MgBe4SSe4 in No. 160 by r²SCAN → cell length a 3.704 Å, c-axis length 46.14 Å, ρ 3.710 g cm⁻³, ⟨dNN⟩ 2.224 Å, minimum first-shell coordination distance d_min of Mg 2.443 Å, largest Mg–ligand distance in the first coordination shell 2.567 Å
Cd5BeS3Te3 in No. 8, (001) biaxial strain, ε∥ = -3.6%, ε⊥ = 0 by HSE → calculated band gap 1.77 eV
Sr2SnO4 in No. 64 by SevenNet-0 (machine-learned potential) → enthalpy of formation -2.43 eV/atom
CuGe2SSe2 in No. 156 by WC → near-Fermi-level density of states (DOS, window half-width ≈ 0.4 eV) 0.338 states/eV per atom
Ga2Te2S3 in No. 12 by HSE06+D3 → calculated band gap 1.22 eV
Co2NiIrAl4 in No. 25 by PBEsol+SOC → calculated band gap 0.00 eV
YRhC in No. 131, cell parameters taken from YCoC by PBEsol+DMFT → maximum long-time d-shell magnetic moment in the paramagnetic phase 0.067 Bohr magnetons, largest instantaneous d-shell moment m_inst 1.250 Bohr magnetons, quasiparticle mass enhancement 1.054
Zr2Co2Sn in No. 127 by r²SCAN → cell length a 7.156 Å, c-axis length 3.274 Å, ρ 8.301 g cm⁻³, ⟨dNN⟩ 2.654 Å, minimum first-shell coordination distance d_min of Zr 2.638 Å, largest Zr–ligand distance in the first coordination shell 2.689 Å
CH3N3O2Se in P-1 by DSH → calculated min. direct gap 7.274 eV
BaZrHf2O7 in No. 5 by GGA-PBEsol → cell volume per atom 13.1 Å³/atom
Ba4Sr3MgGe4 in No. 6 by r²SCAN → enthalpy of formation -0.63 eV/atom
Sb2S3 in No. 11 by SOGGA → cell volume per atom 25.9 Å³/atom; vs experimental value: Sb2S3 (Pnma): volume = 24.25 Å³/atom (173 K, diffraction)
Cu2CdIn2Se5 in Cm by r2SCAN0 → calculated band gap 1.42 eV
Hf2SnGeO8 in No. 65 by MACE-MPA-0 (machine-learned potential) → enthalpy of formation -2.71 eV/atom
TeS2 in No. 164 by r2SCAN50 (remark: doubtful: it includes the strain energy of another functional's geometry) → ΔE relative to P212121 120.1 meV atom⁻¹
Ba2ScBiO6 in P4/mmm, P4/mmm order with 33% unlike pairs by r²SCAN → near-Fermi-level density of states (DOS, window half-width ≈ 0.4 eV) 0.137 states/eV per atom, total energy with respect to the Fm-3m-ordered phase 60.15 meV atom⁻¹
Cu2MnHfS4 in No. 121, -1% biaxial strain parallel to (010) by HSE → largest Hf–ligand distance in the first coordination shell 2.404 Å, out-of-plane strain ε⊥ for the (010) orientation 0.978 %
Sr2NiSO6 in No. 87 by r²SCAN (remark: doubtful) → CBM effective mass 1.06 m₀
C10H8BrN3O2 in P21/m, +2% biaxial strain in the (001) plane by r2SCAN+D3(BJ) → largest N–ligand distance in the first coordination shell 1.433 Å
NbMo3CN3 in No. 156 by GGA-PBEsol → cell volume per atom 10.1 Å³/atom
AgTeO3 in No. 11 by GGA-PBEsol → cell volume per atom 13.6 Å³/atom
SrNiRuGe2 in No. 119, -0.8% biaxial strain parallel to (100) by r2SCAN-L → near-Fermi-level density of states (DOS, window half-width ≈ 0.2 eV) 0.362 states/eV per atom, strain energy 1.580 meV atom⁻¹, mean in-plane stress σ∥ (positive = tensile) -1.086 GPa
TiTaCo2Al4 in Pmm2, -0.75% biaxial strain in the (010) plane by vdW-DF-C09 → calculated band gap 0.00 eV
TaNb2VO10 in No. 8, pressure: 4 GPa by GGA-PBEsol → cell volume per atom 12.6 Å³/atom